Simulation summary

Compound & Symmetry & System & lab value & Method & Atomic volume [Å3/atom] \\
\hline
Pb$_{2}$SnHf$_{3}$O$_{9}$ & #65 & - & - & r²SCAN & 13.9 \\
ThCr2Si2-type BaRh$_{2}$As$_{2}$ & - & +1% uniaxial strain along [001] & - & GGA-PBEsol & 20.8 \\
FePt2 & I41/amd & no spin & - & HSE12s & 14.1 \\
Pb2CdBr6 & P-31m & -1% uniaxial strain along [11-20] & - & DFT-LDA & 29.9 \\
Ba$_{2}$ScBiNb$_{2}$O$_{9}$ & #65 & - & - & r²SCAN & 13.9 \\
CuAsSe$_{4}$ & #12 & - & - & vdW-DF-cx & 20.4 \\
UAsTe & #129 & +4.5% biaxial strain in the (001) plane & unstrained UAsTe (P4/nmm): volume = 25.36 Å³/atom (diffraction) & r²SCAN & 27.6 \\
InGa$_{2}$BSb$_{4}$ & #160 & at 4 GPa & - & r²SCAN & 26.0 \\
IrMn & P4/mmm & +1% biaxial strain in the (001) plane & unstrained IrMn (P4/mmm): volume = 13.53 Å³/atom (diffraction) & r²SCAN & 13.8 \\
Na$_{2}$LiNiH$_{6}$ & #225 & at 9 GPa & - & MACE-MPA-0 (machine-learned potential) & 7.8 \\
Ca2Cu6P5 & I4/mmm & - & - & CHGNet 0.3.0 (machine-learned potential) & 15.2 \\
Sr$_{4}$TaNbO$_{9}$ & #158 & - & - & PET-OMat-S (machine-learned potential) & 15.7 \\